Crystal	Space group	Case	measured	Functional	Remark	Result
beta-trilithium tantalate	-	Co atom occupying a Li lattice site (site 3 of 3), 1 in every 12 substituted	undoped Li3TaO4 (C2/c): smallest direct gap 4.85 eV (diffuse reflectance)	DFT-HSE06	-	computed largest spacing between adjacent energy levels near the Fermi level 3.116 eV; computed E_gap (HOMO-LUMO) 3.116 eV; total magnetization of the cell 2 Bohr magnetons; maximum site-projected spin moment 1.991 Bohr magnetons
(11-20) BGa2P3 surface	#156	5.4 Å thick film	-	DFT-PBEsol	-	WF 5.14 eV
(11-20) IrRu surface	#187	6.8 Å thick film	-	HSE12s	-	density of electronic states g(E) within roughly 0.2 eV on either side of the Fermi level 0.960 states/eV per atom
BCaGaO6Sn	#146	-	-	SevenNet-0 (machine-learned potential)	-	G_VRH 41.46 GPa; Hill-averaged Young's modulus 108.8 GPa; frequency of the highest optical mode at Γ in the computed cell 1070 cm⁻¹; isotropic Poisson ratio (VRH) 0.312; aggregate compressional wave velocity VP 5.838 km/s; polycrystalline shear wave velocity 3.054 km/s
ZnAl2O4 spinel	Fd-3m	Se substituting for Zn, 1 in 4	-	DFT-r2SCAN	-	substitution energy E_sub 6.29 eV
BaBiLaMgO5	#44	-	-	WC	doubtful: it includes the strain energy of another functional's geometry	mixing enthalpy with respect to Immm BaMgLa2O5 and Immm BaMgBi2O5 -8.554 meV/atom
C3Si5	#121	neutral C-on-Si antisite (4-fold site), C-rich limit, 32-atom supercell	-	DFT (LDA)	doubtful: it includes the strain energy of another functional's geometry	formation enthalpy -0.71 eV
AuO	#88	F atom occupying an O lattice site, 1 in every 16 substituted	-	DFT-HSE06	doubtful: a missing or small moment may come from starting with too little spin, or none	computed E_gap (HOMO-LUMO) 0.000 eV
B2FeMn	#38	-	B2FeMn (alloy, Pnma): saturation moment per atom 0.6816 μB (magnetometry)	DFT-PBEsol	-	net spin moment 0.75 μ_B/atom
Ag3Zn2	#12	-	-	DFT-r2SCAN	-	computed energy band gap 0.00 eV
(110) GaSc2Zn surface	#225	4.7 Å thick film	-	DFT-HSE06	doubtful: it includes the strain energy of another functional's geometry	surface energy σ 1.41 J m⁻²
CsK2NaAu2As2	Pm	-	-	DFT-PBEsol	doubtful	harmonic mean of the directional hole effective masses 1.637 m_0
WMo	Fd-3m	(111) surface, 10.9 Å film	-	DFT-PBEsol	-	surface energy σ 3.71 J m⁻²
AgGaTe2	I-42d	Ni substituting for Ag, 1 in 8	undoped AgGaTe2 (chalcopyrite, I-42d): band gap 1.32 eV (direct)	DFT-HSE06	-	computed largest spacing between adjacent energy levels near the Fermi level 1.211 eV; computed E_gap (HOMO-LUMO) 1.211 eV; total magnetization of the cell 1 Bohr magnetons; maximum site-projected spin moment 0.934 Bohr magnetons
AgAu3	#65	Cu atom occupying an Ag lattice site, 1 in every 8 substituted	-	GAM	doubtful: it includes the strain energy of another functional's geometry	substitution energy E_sub 0.21 eV
Ir2PtCuAl8	P422	-	-	DFT-r2SCAN	-	a-axis lattice constant 5.955 Å; c-axis lattice parameter 5.251 Å